First-principles data

Formula, Space group, System, Functional, Remark, Bulk modulus B [GPa], measured
In2GaAl2N5, Cm, -, PET-MAD-S 1.6 (machine-learned potential), -, 176, -
Cd3ZnSe4, Cm, -, Stillinger-Weber (force field), -, 57, -
WC-type niobium nitride, -, -, GGA-PBE, -, 311, "NbN (hexagonal epsilon-NbN, P63/mmc): bulk modulus = 360 GPa (powder, synchrotron XRD in diamond-anvil cell)"
WN (tungsten mononitride), P6_3mc, -, GGA-PBE, -, 301, WN (P-6m2): bulk modulus = 383 GPa
WSiAs, P4/nmm, -, PET-OMAD-S (machine-learned potential), -, 178, -
VNbC, P2/m, -, PET-OMat-S (machine-learned potential), -, 205, -
zinc-blende mercury sulfide, -, on the lattice of CdS, GGA-PBEsol, doubtful, 68, unstrained HgS (phase not stated): bulk modulus = 68.6 GPa
ZrSiS (zirconium silicon sulfide), P4/nmm, -, DFT-LDA, -, 149, "bulk modulus = 141 GPa (tetragonal PbFCl-type, high-pressure synchrotron XRD)"
VMn2Tl, Fm-3m, -, MACE-MPA-0 (machine-learned potential), -, 107, -
Hf2VNiSi4, Pm, -, PET-OMat-S (machine-learned potential), -, 128, -
Ga4AlBN6, P3m1, -, PET-MAD-S 1.6 (machine-learned potential), -, 207, -
Rb2Na2Se3S3, Cm, -, PET-MAD-S 1.6 (machine-learned potential), -, 19, -
MnFe2Ni9, P-3m1, -, PET-OMat-S (machine-learned potential), -, 179, -
body-centered cubic niobium, -, -, GGA-PBEsol, -, 183, bulk modulus = 170.2 GPa (300 K)
SnO (tin monoxide), Pmn2_1, -, rVV10, -, 20, "SnO (P4/nmm): bulk modulus = 35 GPa (powder, energy-dispersive X-ray diffraction under pressure)"
BaMg2Sb2, P-3m1, -, rev-vdW-DF2, -, 36, -
InAl2P3, P3m1, on the lattice of InAl2As3, SevenNet-l3i5 (machine-learned potential), -, 42, -
Y6ScAlN8, C2/m, -, PET-OMAD-S (machine-learned potential), -, 172, -
TiSiC2, P3m1, P3m1 order with 38% unlike pairs, PET-OMAD-S (machine-learned potential), -, 181, -
InScAl2N4, P-42m, -, SevenNet-0 (machine-learned potential), -, 167, -
NiAgCu2, R-3m, -, MACE-MPA-0 (machine-learned potential), -, 123, -
half-Heusler yttrium platinum bismuthide, -, -, r²SCAN, -, 97, -
LaAl2N3, P-3m1, -, PET-OMAD-S (machine-learned potential), -, 177, -
AlBP2, R3m, -, DFT-LDA, -, 111, -
hexagonal indium nitride, -, -, GGA-PBE, -, 120, "bulk modulus = 139 GPa (wurtzite, X-ray)"
BiVO3, R3m, -, MACE-MPA-0 (machine-learned potential), -, 81, BiVO3 (Pm-3m): bulk modulus = 165 GPa (synchrotron powder XRD on decompression in a diamond anvil cell)
Sc3YGaN5, R3m, -, PET-MAD-S 1.6 (machine-learned potential), -, 190, -
WReTe4, P-6m2, -, rev-vdW-DF2, -, 33, -
rock-salt chromium nitride, Fm-3m, -, GGA-PBEsol, not the ground state, 223, "bulk modulus = 257 GPa (powder, 300 K, synchrotron X-ray diffraction in a large-volume press)"
Co (cobalt), Fm-3m, -, GGA-PBE, -, 211, bulk modulus = 187 GPa (fcc)
SnCdGe2P4, Cm, -, PET-OMat-S (machine-learned potential), -, 37, -
TiSiO4 (titanium orthosilicate), F-43m, -, AM05, -, 115, -